When In3Ni2 (P-3m1) is measured, the formation enthalpy is -103.6 kJ/mol, or -0.2147 eV/atom (298.15 K, experimental value quoted from Schmid). At the RPA@r²SCAN level, intermetallic In3Ni2 [Immm, #71] shows a formation energy per atom of 0.03 eV/atom.
According to DFT-PBEsol, SrAgO2 (strontium silver oxide) [C2/m, #12] (uniaxial strain ∥ [001]: +1.2%) has an energy relative to the unstrained structure of 0.593 meV/atom and a longitudinal stress in uniaxial tension (+) or compression (−) of 1.046 GPa.
According to DFT-HSE06, Pb2GeTe2F2 [P-4m2, #115] has a ρ_calc of 7.131 g/cc, an average nearest-neighbor distance ⟨d_NN⟩ of 2.701 Å, an a of 4.220 Å, a lattice constant c of 10.20 Å and a mean distance between the lead site and the 4 closest atoms of 2.571 Å.
According to DFT-r2SCAN, Al2PAs [R-3m, #166] (under biaxial strain of +2.4% in the (0001) plane) (remark: without LO-TO splitting) has a highest phonon wavenumber at q = 0 (without LO–TO splitting) of 346 cm⁻¹.
According to DFT-HSE06, MgZnTe2 [I-42d] has a theoretical E_g^dir of 2.684 eV.
At the DFT-r2SCAN level, Li3Ga [Fm-3m] (on the lattice of Li3Au) shows a theoretical bandgap of 0.00 eV.
At the MS-B86bl level, Cs2ZnF5 (cesium zinc fluoride) [P4/mmm, #123] shows a mean atomic volume of 23.6 Å³/atom.
According to SevenNet-l3i5 (machine-learned potential), Co2SnGe2 (cobalt tin germanide) [P-3m1, #164] has a K_0 of 105 GPa.
At the DFT (LDA) level, intermetallic PtNi5Sn2 [I4/mmm, #139] shows a theoretical bandgap of 0.00 eV.
At the DFT-HSE06 level, SrW2O6 (strontium tungsten oxide) [C2/m, #12] (under biaxial strain of -1% in the (001) plane) shows a theoretical E_g^dir of 2.601 eV, an energy relative to the unstrained structure of 2.752 meV/atom and a mean in-plane normal stress in the tension-positive convention of -3.148 GPa.
According to B3PW91, AlVO4 (aluminum vanadium oxide) [F-43m, #216] has a theoretical bandgap of 5.33 eV.
According to WC, InGaBP3 [P3m1] (remark: doubtful: the gap is so narrow that the bands may be inverted) has an average electron effective mass of 0.12 mₑ.
At the DFT-HSE06 level, Li2In2Se3Te [C2, #5] shows a theoretical bandgap of 2.36 eV.
At the MS-PBEl level, LaZnSi (lanthanum zinc silicide) [P63/mmc, #194] shows a theoretical bandgap of 0.00 eV.
According to DFT-r2SCAN, intermetallic Ni3Sn [I4/mmm, #139] (under biaxial strain of -1% in the (110) plane) has an a of 3.775 Å, a lattice constant c of 6.990 Å, a ρ_calc of 9.833 g/cc, an average nearest-neighbor distance ⟨d_NN⟩ of 2.572 Å, a minimum distance from Sn to its nearest neighbors of 2.572 Å and a maximum distance from Sn to its first-shell neighbors of 2.697 Å.
According to SevenNet-0 (machine-learned potential), intermetallic Mn3FeAl4 [P4/mmm, #123] (under biaxial strain of -1.5% in the (110) plane) has a mean atomic volume of 12.2 Å³/atom.